At the hybrid DFT (HSE06) level, CaY2Ge4O12 (Cmme) shows a theoretical direct band gap of 5.27 eV. According to hybrid DFT (HSE06), orthorhombic CsDy2Cl7 (Pnma) (remark: 4f levels left out) has a theoretical direct band gap of 5.85 eV and a theoretical band gap with SOC of 5.82 eV. At the hybrid DFT (HSE06) level, tetragonal Cd2GeSiP4 (I-4) shows a theoretical direct band gap of 2.09 eV, a mass density of 4.27 g/cm³ and an energy relative to the most stable decomposition products of 0 meV atom⁻¹. According to hybrid DFT (HSE06), orthorhombic LaTeCl (Pnma) has a theoretical direct band gap of 1.51 eV. According to DFT (r2SCAN), Sr3CdIrO6 (R-3c) has a theoretical direct band gap of 0.25 eV. According to hybrid DFT (HSE06), Sc2Ge2O7 (Fd-3m) has a theoretical direct band gap of 5.74 eV. According to hybrid DFT (HSE06), orthorhombic BiRhO3 (Pnma) has a theoretical direct band gap of 1.99 eV and a theoretical band gap with SOC of 1.67 eV. In experiments on BiRhO3 (Pnma), the band gap is 1.3 eV (powder, diffuse reflectance). According to hybrid DFT (HSE06), monoclinic SrCa4O5 (C2/m) has a theoretical direct band gap of 5.48 eV and a theoretical band gap with SOC of 5.14 eV. At the HSE06+D3 level, rhombohedral Dy2GeCl2 (R-3m) (remark: 4f levels left out) shows a theoretical direct band gap of 0.88 eV and a theoretical band gap with SOC of 0.30 eV. According to hybrid DFT (HSE06), Ca4Al6O12S (I-43m) has a theoretical direct band gap of 4.99 eV. According to hybrid DFT (HSE06), Gd2HfO5 (Cmcm) has a theoretical direct band gap of 5.59 eV. According to hybrid DFT (HSE06), tetragonal BaGe2P2 (P4_2mc) has a theoretical direct band gap of 1.35 eV. At the hybrid DFT (HSE06) level, rhombohedral AlSe (R3m) shows a theoretical direct band gap of 3.32 eV, a theoretical band gap with SOC of 2.40 eV, a mass density of 3.14 g/cm³ and an energy relative to the most stable decomposition products of -11 meV atom⁻¹. At the hybrid DFT (HSE06) level, Ge3N4 (P31c) shows a theoretical direct band gap of 3.85 eV. According to hybrid DFT (HSE06), Ca4SbAsO (I4mm) has a theoretical direct band gap of 2.05 eV and a theoretical band gap with SOC of 1.66 eV. At the hybrid DFT (HSE06) level, TaNb2O6 (P42/mnm) shows a theoretical direct band gap of 0.75 eV, a mass density of 7.21 g/cm³ and an energy relative to the most stable decomposition products of 49 meV atom⁻¹. At the hybrid DFT (HSE06) level, tetragonal zircon BiVO4 (I41/amd) shows a theoretical direct band gap of 3.74 eV. At the hybrid DFT (HSE06) level, orthorhombic Al2O3 (Pna2_1) shows a theoretical direct band gap of 7.04 eV, a mass density of 3.78 g/cm³ and an energy relative to the most stable decomposition products of 25 meV atom⁻¹. As measured, Al2O3 (Pna21) has a density of 3.72 g/cm³ (κ). As measured, Al2O3 (α (corundum), R-3c) has a band gap of 9.0 eV (approximate value). According to hybrid DFT (HSE06), orthorhombic Hg3F2 (Fdd2) has a theoretical direct band gap of 1.68 eV. At the hybrid DFT (HSE06) level, LiSrVF6 (P-31c) shows a theoretical direct band gap of 3.72 eV. At the hybrid DFT (HSE06) level, SmAlO3 perovskite (remark: 4f levels left out) shows a theoretical direct band gap of 6.21 eV and a theoretical band gap with SOC of 6.17 eV. At the hybrid DFT (HSE06) level, CdZn2O3 (Cc) shows a theoretical direct band gap of 1.73 eV, a mass density of 6.09 g/cm³ and an energy relative to the most stable decomposition products of 31 meV atom⁻¹. According to hybrid DFT (HSE06), orthorhombic Mg2TaN3 (Cmc2_1) has a theoretical direct band gap of 4.32 eV. At the hybrid DFT (HSE06) level, orthorhombic OsAs4 (C222_1) shows a theoretical direct band gap of 1.39 eV.